First-principles data

We ran r2SCAN meta-GGA on Mn4AlSi3N8 (space group P1) and found that its calculated E_gap is 0.00 eV.
When Mg1 Se1 (space group Pa-3, cubic) is calculated with HSE06 hybrid DFT, the calculated E_gap is 2.68 eV. Experiment gives Mg1 Se1 (zinc blende, F-43m) a band gap of 4.05 eV (300 K).
We ran r2SCAN meta-GGA on Zn4TiMo3O12 (space group Cm) and found that its calculated E_gap is 1.51 eV.
When alpha-Sb2Te3 is calculated with rev-vdW-DF2, the calculated E_gap is 0.00 eV. In the lab, Sb2Te3 (R-3m) shows a band gap of 0.3 eV (tetradymite, 298 K).
We ran HSE06 hybrid DFT on Cs3 K1 Li2 O8 P2 (space group P1, triclinic) and found that its calculated E_gap is 6.52 eV.
When Cl6 Hf1 Li2 (space group R-3, rhombohedral) is calculated with HSE06+D3, the calculated E_gap is 5.40 eV.
We ran HSE06 hybrid DFT on Ga1 In3 N4 (space group I-42m, tetragonal) and found that its calculated E_gap is 0.93 eV.
We ran HSE06 hybrid DFT on Gd8 O19 Si4 (space group P1, triclinic) and found that its calculated E_gap is 4.20 eV.
When BaLaH2OCl (space group P4/nmm) is calculated with HSE06 hybrid DFT, the calculated E_gap is 4.18 eV.
We ran r²SCAN+rVV10 on In9 Li1 S12 Se4 Sn1 (space group Pmm2, orthorhombic) and found that its calculated E_gap is 0.21 eV.
We ran r²SCAN+U on NiVO4 (space group P-1) and found that its calculated E_gap is 0.57 eV.
We ran HSE06 hybrid DFT on KC3H (space group Imma) and found that its calculated E_gap is 0.00 eV.
We ran r2SCAN meta-GGA on BaTmCuS3 (space group Pnma) (remark: 4f levels left out) and found that its calculated E_gap is 1.10 eV.
When Zn9Ge8Ta2O30 (space group R3) is calculated with an optimally tuned hybrid with spin-orbit coupling, the calculated E_gap is 5.23 eV.
When ZnTa2O6 (space group P42/mnm) is calculated with QSGW, the calculated E_gap is 5.92 eV. As measured, ZnTa2O6 (Pbcn) has a band gap of 4.36 eV.
When Mg1 N2 Zr1 (space group I41/amd, tetragonal) is calculated with HSE06 hybrid DFT, the calculated E_gap is 1.60 eV.
We ran r²SCANh on Ag4 In2 Mg13 Pb1 Te20 (space group I-4, tetragonal) and found that its calculated E_gap is 1.03 eV.
We ran G0W0 with spin-orbit coupling on Rb4PbO4 (space group P-1) and found that its calculated E_gap is 3.97 eV.
We ran r2SCAN meta-GGA on Al2 Mg1 O4 (space group P2/c, monoclinic) and found that its calculated E_gap is 5.83 eV.
When Ag1 Al1 Te4 Zn2 (space group I-42m, tetragonal) is calculated with G0W0 with spin-orbit coupling, the calculated E_gap is 2.12 eV.
We ran an optimally tuned hybrid with spin-orbit coupling on O4 Pb1 Se1 (space group C2/c, monoclinic) and found that its calculated E_gap is 4.94 eV. In experiments on O4 Pb1 Se1 (P21/c), the band gap is 4.3 eV (powder, diffuse reflectance).
When Mo1 Se14 V6 (space group P63/m, hexagonal) is calculated with HSE06 hybrid DFT, the calculated E_gap is 0.85 eV.
When B3 Ba5 Na1 O9 Te1 (space group I4/mcm, tetragonal) is calculated with HSE06 hybrid DFT, the calculated E_gap is 2.00 eV.
We ran HSE06 hybrid DFT on Y2Mn3Te3O18 (space group R32) and found that its calculated E_gap is 4.09 eV.